{"formula": "Ga2 Te5", "sg": "No. 87", "case": "+3% uniaxial strain along [100]", "xc": "DFT-HSE06", "lattice constant c [Å]": 6.888, "density [g/cm³]": 5.493, "mean distance to the nearest neighbour [Å]": 2.699, "shortest distance from Te to its first shell of neighbours [Å]": 2.646, "longest distance from Te to its first shell of neighbours [Å]": 3.030, "experiment": "unstrained Ga2 Te5 (I4/m): a = 7.913, c = 6.848 Å (X-ray diffraction); unstrained Ga2 Te5 (tetragonal, I4/m): density = 5.85 g/cm³ (single crystal, directly measured density)"}
{"formula": "Na1 Se2 Tb1", "sg": "No. 166", "case": "-3% biaxial strain in the (11-20) plane", "xc": "DFT-PBEsol", "lattice constant c [Å]": 20.01, "density [g/cm³]": 5.854, "mean distance to the nearest neighbour [Å]": 2.825, "shortest distance from Se to its first shell of neighbours [Å]": 2.806, "longest distance from Se to its first shell of neighbours [Å]": 2.976, "strain normal to the (11-20) plane [%]": 1.749, "experiment": "unstrained Na1 Se2 Tb1 (NaFeO2 type, R-3m): a = 4.142, c = 20.8 Å"}
{"formula": "Nb1 Te4", "sg": "No. 124", "case": "+0.75% biaxial strain in the (100) plane", "xc": "DFT-r2SCAN", "lattice constant c [Å]": 6.991, "density [g/cm³]": 6.552, "mean distance to the nearest neighbour [Å]": 2.903, "shortest distance from Te to its first shell of neighbours [Å]": 2.900, "longest distance from Te to its first shell of neighbours [Å]": 2.992, "strain normal to the (100) plane [%]": -0.286, "experiment": "unstrained Nb1 Te4 (tP10 subcell, P4/mcc): a = 6.499, c = 6.837 Å (subcell of the true structure)"}
{"formula": "LaIrAs", "sg": "I41md", "case": "-4.5% uniaxial strain along [100]", "xc": "DFT-r2SCAN", "lattice constant c [Å]": 15.24, "density [g/cm³]": 10.28, "mean distance to the nearest neighbour [Å]": 2.697, "shortest distance from La to its first shell of neighbours [Å]": 3.181, "longest distance from La to its first shell of neighbours [Å]": 3.388, "mean transverse strain [%]": 1.607}
{"formula": "Pd1 Pt1 Si2", "sg": "No. 99", "case": "+0.5% uniaxial strain along [100]", "xc": "DFT-r2SCAN", "lattice constant c [Å]": 4.946, "density [g/cm³]": 10.32, "mean distance to the nearest neighbour [Å]": 2.431, "shortest distance from Si to its first shell of neighbours [Å]": 2.426, "longest distance from Si to its first shell of neighbours [Å]": 2.548, "mean transverse strain [%]": -0.178}
{"formula": "Mn1 Ni2 Pt1 W2", "sg": "No. 99", "case": "+0.8% biaxial strain in the (100) plane", "xc": "DFT-PBEsol", "lattice constant c [Å]": 11.32, "density [g/cm³]": 15.30, "mean distance to the nearest neighbour [Å]": 2.619, "shortest distance from Ni to its first shell of neighbours [Å]": 2.603, "longest distance from Ni to its first shell of neighbours [Å]": 2.677, "strain normal to the (100) plane [%]": -0.509}
{"formula": "Sb4 Sc5 Se1", "sg": "No. 87", "case": "+1.5% uniaxial strain along [100]", "xc": "DFT-r2SCAN", "lattice constant c [Å]": 5.818, "density [g/cm³]": 5.304, "mean distance to the nearest neighbour [Å]": 2.876, "shortest distance from Sc to its first shell of neighbours [Å]": 2.832, "longest distance from Sc to its first shell of neighbours [Å]": 2.966, "mean transverse strain [%]": -0.298}
{"formula": "Mn2 Pd1 Sc3", "sg": "No. 123", "xc": "DFT-PBEsol", "remark": "doubtful", "lattice constant c [Å]": 9.286}